Al7P2As4Sb in R3m, #160 by vdW-DF-cx (remark: doubtful: it includes the strain energy of another functional's geometry) → ΔEf -0.44 eV/atom
MgCd2Zn3O6 in P3m1, #156 by MN15-L → average electron effective mass 0.14 m0
CaNi4O8 in R-3m, -0.5% uniaxial strain along [0001] by PBEsol+SOC → N(E) within ~0.4 eV of EF 0.574 states/eV per atom, largest local magnetic moment (spin contribution) 1.302 μ_B, largest single-atom μ_orb (magnitude) 0.099 μ_B
GaAl2N3 in P-3m1, #164, at 4 GPa by MS-PBEl → volume 8.6 A^3/atom
TaGe2 in P6222, #180, at 5 GPa by r2SCAN+SOC → volume 15.6 A^3/atom; vs experiment: TaGe2 (P6222) at ambient pressure: volume 15.79 Å³/atom (diffraction)
Cs2MoO2S2 in C2/c, #15, (001) biaxial strain, ε = -1.2% by DFT (PBEsol) → total energy per atom referenced to zero strain 0.706 meV/atom, avg. in-plane stress (+ = tension) -0.354 GPa
NiAuPb2 in P-3m1, #164 by vdW-DF2 → lowest zone-center optical phonon frequency (negative if imaginary) 51.30 cm^-1
Cu2CdGeSe3Te in Cm, #8 by evGW@r2SCAN → calculated Eg (direct) 0.291 eV
C2BrNO in P-1 by r2SCAN+D3(BJ)-ATM → calculated Eg (direct) 3.275 eV
TaNb2V3Mn6 in Cmmm by HSE06 hybrid DFT → ΔEf 0.50 eV/atom
ScSbSe3 in P21/m, #11, uniaxially strained by +1% along [100] by PET-OMAD-S+D3(BJ) (machine-learned potential) (remark: without LO-TO splitting) → highest-frequency Γ mode without LO–TO splitting 268 cm^-1
MgCdO2 in R-3m, #166 by DFT (PBEsol) → calculated electronic band gap 1.42 eV